Calculated properties

A sheet of Sb2O2ClBr (+2.4% uniaxial strain in its plane, at right angles to a shortest lattice vector) was studied in LDA, where its hole mass (harmonic mean over directions) equals 0.642 m_e.
low cristobalite (SiO<sub>2</sub>) (+1.5% biaxial strain in the (001) plane, other dimensions held) was studied in PBEsol (remark: doubtful), where its lowest optical phonon at the zone centre (negative if imaginary) equals 29.60 cm⁻¹.
Within PBEsol, LaScNb<sub>2</sub>O<sub>8</sub> (I-4) (+3% uniaxial strain along [001]) is found to have a calculated band gap of 3.47 eV.
Within revTPSS, skutterudite RhSb<sub>3</sub> (+1.2% biaxial strain in the (001) plane) is found to have a volume of 25.2 Å³/atom. In experiments on unstrained RhSb3 (Im-3), the volume is 24.59 Å³/atom (diffraction).